Simulation summary

ilmenite-type lithium niobate by r2SCANh (remark: without LO-TO splitting) -> top optical phonon 805 cm-1; vs lab value: highest zone-centre phonon = 738 cm⁻¹ (powder, Raman scattering)
chalcopyrite silver gallium selenide by r2SCANh (remark: without LO-TO splitting) -> top optical phonon 245 cm-1; vs lab value: highest zone-centre phonon = 252 cm⁻¹ (by infrared spectroscopy)
pyrochlore yttrium hafnate by PBE0 (remark: without LO-TO splitting) -> top optical phonon 807 cm-1
Cd₄ZnS₅ in Cmc2₁, no. 36 by DFT (r2SCAN) (remark: without LO-TO splitting) -> top optical phonon 311 cm-1